Lu2Co2In [P4/mbm] by DFT-PBE -> formation enthalpy -0.3 eV/atom
InGa3Sb2N6 [P3m1] by DFT-PBEsol -> crystal density 6.534 g/cm^3, mean NN distance 2.050 Å, cell parameter a 3.274 Å, c-axis length 17.83 Å, ⟨d⟩ from the Sb site to its 4 NNs 2.262 Å
orthorhombic barium calcium titanium oxide BaCaTi2O6 [Cmcm], keeping the SrCaTi2O6 lattice by HSEsol -> calculated E_gap 3.4 eV
tetragonal barium tin titanium oxide Ba3SnTi2O9 [P4/mmm], keeping the Pb3SnTi2O9 lattice by DFT-PBE -> mean NN distance 2.153 Å, ⟨d⟩ from the Ba site to its 12 NNs 2.843 Å
orthorhombic HgSnSeTe [Ima2] by revTPSS (remark: doubtful: the gap is so narrow that the bands may be crossed or inverted) -> calculated smallest valence-to-conduction band gap at the same k-point 0.341 eV
tetragonal iridium nickel silicide IrNiSi2 [P4mm] by DFT-PBE -> electronic density of states near the Fermi level (within about 0.2 eV) 0.402 states/eV per atom, mean Fermi speed 4.371 10⁵ m/s
cubic bismuth lead tantalum oxide BiPb2TaO6 [Fm-3m] by SevenNet-0 (machine-learned potential) -> volume 16 Å3/atom
monoclinic SnSSe [C2/m], [010] axis strained uniaxially by -1.5% by PBE+D3(BJ) -> longest Se bond length in the first coordination shell 2.723 Å, avg. transverse strain ε_T 0.478 %
ilmenite-type silver antimonate by MACE-MPA-0 (machine-learned potential) -> formation enthalpy -1.2 eV/atom
rhombohedral manganese cobalt nickel antimonide Mn2CoNiSb2 [R3m] by PW91 (remark: doubtful: it includes the strain energy of another functional's geometry) -> formation enthalpy -0.1 eV/atom
orthorhombic cadmium manganese oxide Cd4Mn2O7 [Cmce] by DFT-r2SCAN -> net spin moment 0.0 μB/atom
orthorhombic Sn2Si2CGe3 [Amm2], [010] axis strained uniaxially by +1.5% by DFT-PBEsol -> cell parameter a 3.924 Å, b-axis length 7.862 Å, c-axis length 11.08 Å, crystal density 5.085 g/cm^3, mean NN distance 2.263 Å, shortest Sn–X distance (X in the first shell) 2.363 Å
tetragonal indium gallium selenide InGaSe2 [P4/mmm] by DFT-PBE -> electronic density of states near the Fermi level (within about 0.2 eV) 0.425 states/eV per atom
alpha-silicon nitride [P31c], (11-20) biaxial strain, ε = -1% by GFN1-xTB (tight binding) -> CBM effective mass 0.86 mₑ [experimental value: Si3N4 (amorphous): electron mass 0.5 m_e (film, approximate value)]
monoclinic magnesium zinc oxide MgZn3O4 [Pm], under +0.75% shear between [001] and [100] by PBE0@PBE -> calculated smallest valence-to-conduction band gap at the same k-point 3.848 eV [experimental value: MgZn3O4 (alloy, P63mc): band gap 3.83 eV (film, optical absorption)]
orthorhombic ruthenium niobium oxide RuNbO4 [Cmmm], (001) biaxial strain, ε = +1% by DFT-PBEsol -> longest Nb bond length in the first coordination shell 2.011 Å, perpendicular strain ε_⊥ along the (001) normal -1.491 %
cubic CuCd intermetallic [Pm-3m] by DFT-r2SCAN -> volume 16 Å3/atom
monoclinic ScInSi2O7 [C2/m] by DFT-PBE -> relative energy E_rel (reference: C2 ordering) -0.748 meV per atom
beta-zinc pyrovanadate, [100] axis strained uniaxially by -2.4% by DFT (LDA) -> CBM effective mass 1.32 mₑ
h-boron nitride [P63/mmc], (0001) biaxial strain, ε = -1.5% by r2SCAN+rVV10 -> perpendicular strain ε_⊥ along the (0001) normal -0.331 %
WMoS3Se, sheet by DFT (LDA) (remark: doubtful) -> VBM depth below vacuum 5.7 eV
HfTiN2 [P4/mmm] by DFT-PBEsol -> volume 10 Å3/atom
gallium arsenide (GaAs) by HSE06@PBE -> calculated smallest valence-to-conduction band gap at the same k-point 1.242 eV [experimental value: band gap 1.42 eV (300 K, bulk)]
BaSrZr2O6 [P4/mmm], at 1.5 GPa by DFT-PBEsol -> calculated E_gap 3.2 eV
gallium telluride (GaTe), 2D slab by PBE+D4 -> VBM depth below vacuum 5.3 eV
Sr2Mn2O5 [P4/mmm], started as P4/mmm by SCAN (remark: not the ground state) -> electronic density of states near the Fermi level (within about 0.2 eV) 0.113 states/eV per atom, near-E_F spin polarization 44.90 %, largest single-site spin moment (m_max) 3.298 μB [experimental value: Sr2Mn2O5 (Pbam): ordered moment 3.44 μB (for Mn, 20 K, neutron powder diffraction)]
monoclinic Sn2GeSiO8 [Pm], (001) biaxial strain, ε = +1.5% by DFT-PBEsol -> CBM effective mass 0.22 mₑ
Ga4Cl7 [R-3m] by mBJ -> CBM effective mass 1.05 mₑ
trigonal cadmium zinc chloride Cd2ZnCl6 [P-3m1], [11-20] axis strained uniaxially by +3% by PBE0@PBE -> calculated smallest valence-to-conduction band gap at the same k-point 5.696 eV
HfSnS4 [P-4m2] by DFT-PBE -> electronic density of states near the Fermi level (within about 0.2 eV) 0.103 states/eV per atom
trigonal Cd2FeClBr5 [P3m1], keeping the Mg2FeClBr5 lattice by rVV10 -> mean NN distance 2.706 Å, ⟨d⟩ from the Cd site to its 6 NNs 2.747 Å
trigonal Mo4Al2CO [P-3m1] by SCAN -> density of states at the Fermi level 0.675 states/eV per atom